Calculated properties

tetragonal InIr₂U₂ (P4/mbm, tetragonal) was studied in DFT (PBEsol), where its volume equals 20 Å³ per atom.
TaV2 (Cmmm) (+0.8% uniaxial strain along [100]) was studied in PET-OMat-S (machine-learned potential), where its volume equals 15 Å³ per atom. Measurements on unstrained TaV2 (Fd-3m) find a volume of 15.29 Å³/atom (diffraction).
Within DFT (PBEsol), tetragonal SnInNiPd (P4mm, tetragonal) (uniaxial [001] strain of -1.2%) is found to have a volume of 17 Å³ per atom.
Within DFT (PBEsol), monoclinic Ni₂Pt₂CoMn (P2, monoclinic) is found to have a volume of 12 Å³ per atom.
Within MACE-MPA-0 (machine-learned potential), monoclinic V₂CuSe₄ (C2/m, monoclinic) is found to have a volume of 19 Å³ per atom.
rhombohedral NbSc₂KO₆ (R3, rhombohedral) was studied in DFT (PBEsol), where its volume equals 13 Å³ per atom.
Within r2SCAN meta-GGA, Cu2CdSnSeTe3 (Ama2) is found to have a volume of 29 Å³ per atom.
Within MACE-MPA-0 (machine-learned potential), monoclinic YSO (Cm, monoclinic) is found to have a volume of 19 Å³ per atom.
Pd2Cu3In3 (P-62m) was studied in DFT (PBEsol), where its volume equals 16 Å³ per atom.
Bi3SbSeTe5 (R3m) (at 1 GPa) was studied in rev-vdW-DF2, where its volume equals 32 Å³ per atom.
Sr2CaB6O12 (R-3) was studied in MACE-MPA-0 (machine-learned potential), where its volume equals 12 Å³ per atom.
MgCd5ZnTe7 (R3m) (+1% uniaxial strain along [11-20]) was studied in PET-OMAD-S (machine-learned potential), where its volume equals 33 Å³ per atom.